Simulation summary

| compound | symmetry | system | functional | remark | result | measured |
|---|---|---|---|---|---|---|
| AlNaGe | P4/nmm | Sn substituting for Ge, substituted fraction x = 1/8 | DFT (LDA) | doubtful: it includes the strain energy of another functional's geometry | ΔE_sub 0.3 eV | - |
| In4Sb3As | P-43m | neutral In interstitial, 32-atom cell | DFT-PBEsol | - | maximum change in position of a host atom 0.272 Å | - |
| Zn5S2Te3 | Cm | neutral Zn-on-Te antisite (site 3 of 3), 30-atom cell, from the pure elements | DFT-PBEsol | - | energy of formation 3.1 eV | - |
| cubic Na3SbSe4 | I-43m | (001) slab, 18.5 Å thick layer | MACE-MPA-0 (machine-learned potential) | - | surface energy 0.2 J m-2 | - |
| Se2S7 | P1 | As substituting for Se (site 2 of 2), 25% As substitution | PBE+D3(BJ) | - | total spin magnetic moment of the cell 0.999 μB; maximum site-projected spin moment 0.295 μB | - |
| W2B | I4/mcm | Mo substituting for W, 1 in 16 | DFT (LDA) | doubtful: it includes the strain energy of another functional's geometry | ΔE_sub -0.1 eV | - |
| Au3RbK2Sb2 | R3m | - | DFT-PBEsol | - | CBM effective mass 0.23 mₑ | - |
| A-type Lu2O3 | - | (0001) slab, 17.2 Å thick layer | DFT-PBEsol | - | average distance from each atom to its closest neighbor 2.217 Å; film thickness (nucleus to nucleus) 15.61 Å; shortest interatomic distance 2.142 Å | - |
| Ti3CN2 | I4/mmm | - | DFT (LDA) | doubtful: it includes the strain energy of another functional's geometry | ΔEf -1.8 eV/atom | - |
| BiZnK | P4/nmm | (100) slab, 7.1 Å thick layer | DFT (LDA) | doubtful: it includes the strain energy of another functional's geometry | surface energy 0.4 J m-2 | - |
| C | Fd-3m | (110) slab, slab thickness 6.3 Å, H-passivated | BLYP | - | VBM depth below vacuum 3.4 eV | - |
| NaLaO2 | R-3m | Zn substituting for Na, 1 in 7 | DFT-PBEsol | doubtful | total spin magnetic moment of the cell 0.999 μB | - |
| ZnHgSe2 | P63mc | (10-10) slab, 3.6 Å thick layer | DFT-PBEsol | - | CBM depth below vacuum 4.4 eV | - |
| WSTe | R3m | sheet, 2 layers | DFT-PBE | doubtful: the gap is so narrow that the bands may be crossed or inverted | calculated smallest valence-to-conduction band gap at the same k-point 0.418 eV | - |
| δ-GaSe | - | 2D slab, 1-layer | DFT (LDA) | - | VBM depth below vacuum 6.1 eV | GaSe (P-6m2): ionisation energy = 5.4 eV (ultraviolet photoemission in ultrahigh vacuum) |
| Al4CuAu | I422 | (100) slab, 6.1 Å thick layer | DFT-PBEsol | - | WF 4.6 eV | - |
| AgCuAs2S2 | Pmn21 | - | DFT-PBEsol | - | electronic density of states near the Fermi level (within about 0.4 eV) 0.084 states/eV per atom | - |
| CrTi3CN3 | Cm | (010) slab, 4.5 Å thick layer | DFT-PBEsol | - | WF 3.8 eV | - |
| thortveitite-type In2Ge2O7 | C2/m | - | SevenNet-l3i5+D3(BJ) (machine-learned potential) | - | mean atomic volume 13 Å³ per atom | volume = 12.73 Å³/atom (300 K, diffraction) |
| AlNb2C MAX phase | - | neutral vacancy on the C sublattice, 32-atom cell, μi = μi(pure element) | PET-OMat-S (machine-learned potential) | - | energy of formation 2.4 eV | - |
| MoWC | P3m1 | - | PET-OMAD-S (machine-learned potential) | - | stiffness matrix element C44 107.4 GPa | - |
| Al4Se3S | P3m1 | - | PBE+rVV10L | - | calculated largest energy gap near the Fermi level 1.104 eV; calculated electronic gap between occupied and empty levels 1.104 eV | - |
| Ga3PAsSb | P3m1 | - | hybrid DFT (HSE06) | - | calculated electronic gap between occupied and empty levels 0.174 eV | - |
| MoNbS4 | Cm | 2D slab, layer count 2 | PBE+D3(BJ) | - | calculated band gap Eg 0.0 eV | - |
| AlGaInN3 | P3m1 | - | DFT-PBE | - | polycrystalline shear modulus in the Voigt-Reuss-Hill approximation 81.28 GPa; VRH Young's modulus 207.7 GPa; stiffness matrix element C11 280.4 GPa; stiffness matrix element C12 93.50 GPa; stiffness matrix element C13 78.25 GPa | - |
| Sr2TiNbO6 | P4/mmm | Co substituting for Ti, 1 in 4 | DFT (LDA) | - | electronic density of states near the Fermi level (within about 0.4 eV) 0.191 states/eV per atom; total spin magnetic moment of the cell 2.204 μB; maximum site-projected spin moment 2.219 μB | - |
| Al8P4Sb3As | R3m | - | DFT-PBE | doubtful: it includes the strain energy of another functional's geometry | ΔEf -0.4 eV/atom | - |
| RuCuAl4 | R-3m | neutral Ru vacancy, 24-atom cell | DFT-PBE | - | electronic density of states near the Fermi level (within about 0.4 eV) 0.403 states/eV per atom | - |
| NaCl-type GdS | - | (110) slab, 7.8 Å thick layer | DFT-PBEsol | not the ground state | WF 2.8 eV | - |
| SnSi2Ge3 | Imm2 | (010) slab, slab thickness 18.2 Å, H-passivated | PET-OMat-S (machine-learned potential) | - | surface formation energy with respect to the bulk and H2 molecules 0.168 J m-2 | - |
| GaSBr | Pmmn | 2D slab, 1-layer | rev-vdW-DF2 | - | average distance from each atom to its closest neighbor 2.464 Å; distance between the outermost atomic planes 5.610 Å; a 3.548 Å; b-axis lattice constant 5.031 Å | - |
| MoNbSe4 | P-6m2 | - | PBE+D3(BJ) | doubtful | electronic density of states near the Fermi level (within about 0.4 eV) 0.392 states/eV per atom | - |